DFT results

Sn13Ni4Ca7 in P4/m was studied in r2SCAN, where its volume equals 24.0 Å³/atom. Measurements on it find a volume of 24.01 Å³/atom (diffraction).

Within r²SCAN shifted to the HSE06 gap, Er2SiO4Se in Pbcm is found to have a refractive index at 589 nm (along a) of 2.25, a refractive index at 589 nm (along b) of 2.25 and a refractive index at 589 nm (along c) of 2.21.

Within r²SCAN+rVV10, ThRaP2 in R-3m is found to have an electron density of states mass of 0.81 m_e, an effective density of conduction states at 300 K of 1.8e+19 per cm³, a distance to the next conduction band of 2.14 eV, a hole mass of 0.66 m_e, a hole density of states mass of 2.0 m_e and an effective density of valence states at 300 K of 6.9e+19 per cm³.

Within r²SCAN+U, NiBiLi4O6 in C2 is found to have a distance to the next valence band of its spin of 0.76 eV.

Within r2SCAN, AlZrSc in I4mm is found to have a mean Bader basin volume (Sc) of 13.6 Å³, a mean Bader basin volume (Zr) of 23.9 Å³ and a mean Bader basin volume (Al) of 25.4 Å³.

Ir6YSi4 in P-6m2 was studied in r2SCAN, where its interband ε2 (3 eV) equals 16 and its interband ε2 (5 eV) equals 11.

Within r2SCAN, Sn3La10Te3 in P-62m is found to have an electrons per atom (filled shells, Sn 5p) of 3.0, a band centre from the Fermi level (filled shells, Sn 5p) of -1.57 eV, an electrons per atom (filled shells, Te 5s) of 1.6, a band centre from the Fermi level (filled shells, Te 5s) of -12.07 eV, an electrons per atom (filled shells, Te 5p) of 4.3 and a band centre from the Fermi level (filled shells, Te 5p) of -3.95 eV.

In2Zn2RbF7 in R32 was studied in r2SCAN, where its computed least direct gap equals 2.46 eV.

NiMn3Hf2 in R-3m was studied in r2SCAN, where its interband ε2 (3 eV) equals 13 and its interband ε2 (5 eV) equals 8.2.

Ti2RhPd2 in Cmcm was studied in r2SCAN, where its states at the Fermi level per eV per atom of its element (Ti 3d) equals 0.75, its states at the Fermi level per eV per atom of its element (Rh 4d) equals 0.70 and its states at the Fermi level per eV per atom of its element (Pd 4d) equals 0.13.

Within r2SCAN, In16Fe3La4 in P4/mmm is found to have a field gradient Vzz (La) of -2.46 ×10²¹ V/m², a field gradient's asymmetry (La) of 0.95, a quadrupole coupling size (La) of 12.3 MHz and a highest NQR line (La) of 2.37 MHz.

PtBaP in P213 was studied in r2SCAN, where its field gradient Vzz (Ba) equals -5.88 ×10²¹ V/m², its field gradient's asymmetry (Ba) equals 0.00, its quadrupole coupling size (Ba) equals 33.6 MHz, its highest NQR line (Ba) equals 16.8 MHz, its field gradient Vzz (P) equals -2.15 ×10²¹ V/m² and its field gradient's asymmetry (P) equals 0.00.

Within r2SCAN, AuCuSe4 in P2/c is found to have a states at Fermi level with spin-orbit coupling of 0.016 per eV per atom.

BaMn2Si2O7 in C2/c was studied in HSE06, where its sizes of the largest moments within atomic spheres (Mn) equals 4.16 μB.

Within r2SCAN, MoLa2N3 in Immm is found to have an absorption of a small sphere in water (400 to 700 nm) of 20 μm²/μm³ and an absorption of a small sphere in water (700 to 1350 nm) of 6.2 μm²/μm³.

Within r²SCAN shifted to the HSE06 gap, TcLi2Na2O4 in C2/m is found to have a refractive index at 589 nm (at 23° from a) of 1.83, a refractive index at 589 nm (at 3° from b) of 2.01 and a refractive index at 589 nm (at 61° from c) of 2.02.

Within r2SCAN, Sc6Sb3TeSe2 in C2/m is found to have a states at the Fermi level per eV per atom of its element (Sc 3d) of 0.85, a states at the Fermi level per eV per atom of its element (Sb 5s) of 0.004, a states at the Fermi level per eV per atom of its element (Sb 5p) of 0.083, a states at the Fermi level per eV per atom of its element (Te 5s) of 0.007, a states at the Fermi level per eV per atom of its element (Te 5p) of 0.079 and a states at the Fermi level per eV per atom of its element (Se 4p) of 0.047.

Within r2SCAN, Y2Ir5InSi2 in P4/mbm is found to have a plasma frequency of 3.88 eV, a rms Fermi velocity of 5.65 ×10⁵ m/s, a resistivity times mean free path of 20.0 ×10⁻¹⁶ Ω m², a lowest plasma frequency of 1.77 eV, a highest plasma frequency of 6.23 eV and a resistivity times mean free path along best axis of 8.15 ×10⁻¹⁶ Ω m².

Within r²SCAN+rVV10, CH5MnO4P in Pnma is found to have a mean Bader basin volume (Mn) of 10.1 Å³, a mean Bader basin volume (H) of 5.2 Å³, a mean Bader basin volume (C) of 13.0 Å³, a mean Bader basin volume (P) of 3.4 Å³ and a mean Bader basin volume (O) of 15.8 Å³.

Within r2SCAN, SnZn2Li4Ge in P-4m2 is found to have a computed band gap with spin-orbit coupling of 0.00 eV.

Within HSE06, RhMnSr2O6 in I4/m is found to have a computed band gap of 0.00 eV.

Within HSE06, VNb2Se6 in P-1 is found to have a computed least direct gap of 0.29 eV.

AgBi6O20P4 in P-1 was studied in r2SCAN, where its electrons per atom (filled shells, P 3p) equals 1.0, its band centre from the valence band top (filled shells, P 3p) equals -5.31 eV, its electrons per atom (filled shells, O 2p) equals 5.0 and its band centre from the valence band top (filled shells, O 2p) equals -2.98 eV.

Within r2SCAN, In3TlCs2F12 in R-3m is found to have an electron density of states mass of 2.3 m_e, an effective density of conduction states at 300 K of 8.7e+19 per cm³, a distance to the next conduction band of 1.69 eV, a hole mass of 12 m_e, a hole density of states mass of 18 m_e and an effective density of valence states at 300 K of 1.9e+21 per cm³.

Ru3MnZr4 in P4/mmm was studied in r2SCAN, where its unscreened plasma energy of free electrons equals 3.89 eV, its least unscreened plasma energy over polarisations equals 3.69 eV, its lowest plasmon equals 12.32 eV, its sunlight absorbed by an opaque piece equals 43 %, its daylight through a 10 nm film equals 22 % and its width of hyperbolic range equals 0.00 eV.

Within r²SCAN+rVV10, Ag2GeTe4 in I-42m is found to have a states at the Fermi level per eV per atom of its element (Ag 4d) of 0.28, a states at the Fermi level per eV per atom of its element (Ge 4s) of 0.021, a states at the Fermi level per eV per atom of its element (Ge 4p) of 0.060, a states at the Fermi level per eV per atom of its element (Te 5s) of 0.007 and a states at the Fermi level per eV per atom of its element (Te 5p) of 1.14.

Within r²SCAN+rVV10, CsSb2Se4 in P-1 is found to have an elastic constant (C24) of 3.8 GPa, an elastic constant (C25) of 1.8 GPa, an elastic constant (C26) of -1.7 GPa, an elastic constant (C34) of -8.5 GPa, an elastic constant (C35) of 7.1 GPa and an elastic constant (C36) of -0.8 GPa.

Within r2SCAN, LaY2Pd9 in P4/mmm is found to have a colour CIELAB (L*) of 75, a colour CIELAB (a*) of -1, a colour CIELAB (b*) of -7 and a colour CIELAB (C*) of 7.

Within r2SCAN, Au2Ca6S in P21/c is found to have an energy of formation of -0.91 eV/atom.

TbS2 in P21/c was studied in r2SCAN, where its electron mass (along c) equals 0.31 m_e, its electron mass (along b) equals 0.33 m_e and its electron mass (along a) equals 0.56 m_e.

Within r2SCAN, Cu6Pt2Pd3 in R-3m is found to have a nearest neighbours (Cu–Cu) of 2.49 Å, a nearest neighbours (Pd–Cu) of 2.62 Å and a nearest neighbours (Pt–Cu) of 2.65 Å.

Within r²SCAN+U, Li4NiCo3P4O16 in Pm is found to have a Curie temperature of 24 K, a mean field temperature of 34 K, a Curie Weiss temperature of -31 K and a magnon bandwidth of 8.9 meV.